Task: estimate the r2SCAN0 result for CsNO3-II.
Answer: theoretical energy band gap 6.79 eV

Q: What does CAM-B3LYP give for corundum-type Rh2O3 (r²SCAN-relaxed geometry)?
A: The theoretical energy band gap is 5.97 eV.
Measurements on it find a band gap of 1.4 eV (I).

Task: estimate the PBE0 result for the indium telluride In2Te3 (Imm2).
Answer: theoretical energy band gap 1.57 eV
As measured, In2Te3 (α, F-43m) has a band gap of 1.12 eV (thermal gap, Hall effect).

Q: What does DFT-HSE06 give for CsTa3O6(SeO3)2 (P-3m1) (r²SCAN-relaxed geometry)?
A: The theoretical energy band gap is 4.18 eV.

Q: What does an optimally tuned hybrid with spin-orbit coupling give for the strontium bismuth oxide Sr2Bi2O5 (Pnma) (r²SCAN-relaxed geometry)?
A: The theoretical energy band gap is 3.79 eV.

Q: What does r2SCANh give for fluorite CdF2 (Fm-3m)?
A: The theoretical energy band gap is 4.86 eV.
Experimentally, it has a band gap of 8.0 eV (approximate).

Task: estimate the HSE06+D3 result for Ca2AlNbO6 (P21/c).
Answer: theoretical energy band gap 5.26 eV

Q: What does DFT-HSE06 give for the sodium ytterbium sulfide NaYbS2 (R-3m) (r²SCAN-relaxed geometry)?
A: The theoretical energy band gap is 2.24 eV.
In the lab, it shows a band gap of 2.7 eV (optical absorption).

Task: estimate the G0W0@r2SCAN result for BN (F-43m) (on the r2SCAN structure).
Answer: theoretical energy band gap 6.60 eV
Experiment gives BN (F-43m) a band gap of 6.4 eV (cubic).

Q: What does LC-ωPBE give for Li2SO4·H2O (P2_1) (r²SCAN-relaxed geometry)?
A: The theoretical energy band gap is 13.45 eV.

Q: What does r2SCANh give for KOH (P21/c)?
A: The theoretical energy band gap is 5.44 eV.

Task: estimate the B3LYP result for the barium yttrium indium selenide Ba2YInSe5 (Cmc2_1) (after r2SCAN+rVV10 structural relaxation).
Answer: theoretical energy band gap 2.34 eV
As measured, Ba2YInSe5 (Cmc21) has a band gap of 2.31 eV (powder, diffuse reflectance).

Q: What does DFT-HSE06 give for orthorhombic BaZn2As2?
A: The theoretical energy band gap is 0.84 eV.
Measurements on BaZn2As2 (tetragonal ThCr2Si2-type (beta), I4/mmm) find a band gap of 0.23 eV (ceramic, four-probe dc conductivity).

Q: What does DFT (LDA) give for TlAsSe2 (P21/c)?
A: The theoretical energy band gap is 0.44 eV.

Q: What does r2SCAN0 give for wolframite-type MgWO4 (P2/c)?
A: The theoretical energy band gap is 6.07 eV.
In the lab, MgWO4 (P2/c) shows a band gap of 4.06 eV (wolframite, monoclinic).

Q: What does CAM-B3LYP give for CsDyCdSe3 (Cmcm) (on the r2SCAN+rVV10 structure) (remark: 4f levels left out)?
A: The theoretical energy band gap is 5.70 eV.
Experimentally, CsDyCdSe3 (Cmcm) has a band gap of 2.51 eV (single crystal, (001) face).

Q: What does r2SCAN+rVV10 give for Na2SiO3 (Cmc2_1)?
A: The theoretical energy band gap is 4.61 eV.

Q: What does r2SCAN+rVV10, corrected for spin-orbit coupling give for aragonite-type PbCO3?
A: The theoretical energy band gap is 3.40 eV.
When it is measured, the band gap is 4.4 eV.

Q: What does B3LYP give for orthorhombic SiP (remark: it relaxed far from the starting structure)?
A: The theoretical energy band gap is 3.00 eV.
When SiP (Cmc21) is measured, the band gap is 1.71 eV.

Task: estimate the HSEsol result for Ag2GeS3 (Cmc2_1).
Answer: theoretical energy band gap 1.64 eV
When it is measured, the band gap is 2.04 eV (powder, UV-vis diffuse reflectance).

Q: What does LAK give for BaCuSF (P4/nmm)?
A: The theoretical energy band gap is 2.04 eV.
In the lab, BaCuSF (P4/nmm) shows an optical gap of 3.2 eV (at about 300 K).

Q: What does QSGW give for CsCl-type CsBr (Pm-3m) (on the r2SCAN+rVV10 structure)?
A: The theoretical energy band gap is 8.34 eV.
As measured, it has a band gap of 7.3 eV.

Q: What does r2SCANh give for α-Ag3VO4?
A: The theoretical energy band gap is 1.94 eV.

Task: estimate the HSE06+D3 result for Ce3Ga3Ge2O10S3 (P-62c).
Answer: theoretical energy band gap 3.14 eV

Task: estimate the optB88-vdW result for the strontium cadmium antimonide SrCd2Sb2 (P-3m1).
Answer: theoretical energy band gap 0.00 eV

Task: estimate the DD-RSH-CAM with spin-orbit coupling result for wurtzite ZnS (P6_3mc) (r²SCAN-relaxed geometry).
Answer: theoretical energy band gap 4.12 eV
In the lab, it shows a band gap of 3.91 eV (2H, 2 K, gap at Gamma).

Task: estimate the PBE0 result for monoclinic GeP (C2/m) (remark: it relaxed far from the starting structure).
Answer: theoretical energy band gap 2.54 eV
Measurements on GeP (C2/m) find a band gap of 0.9 eV.

Q: What does LAK give for AuSe (C2/m)?
A: The theoretical energy band gap is 0.48 eV.
Measurements on it find a band gap of 0.7 eV (β, bulk).

Q: What does PBE+D3 give for zinc blende GaP?
A: The theoretical energy band gap is 1.58 eV.
In the lab, GaP (F-43m) shows a band gap of 2.35 eV (an indirect gap, at 1.3 K).

Q: What does vdW-DF2 give for ThSi2-type BaGe2 (I4_1/amd)?
A: The theoretical energy band gap is 0.00 eV.
When BaGe2 (orthorhombic, Pnma) is measured, the band gap is 1.0 eV.

Task: estimate the PBE0 result for monoclinic CuF2 (P21/c).
Answer: theoretical energy band gap 5.55 eV

Q: What does G0W0@PBE give for B3 BeTe (r²SCAN-relaxed geometry)?
A: The theoretical energy band gap is 3.08 eV.
Measurements on it find a band gap of 2.8 eV.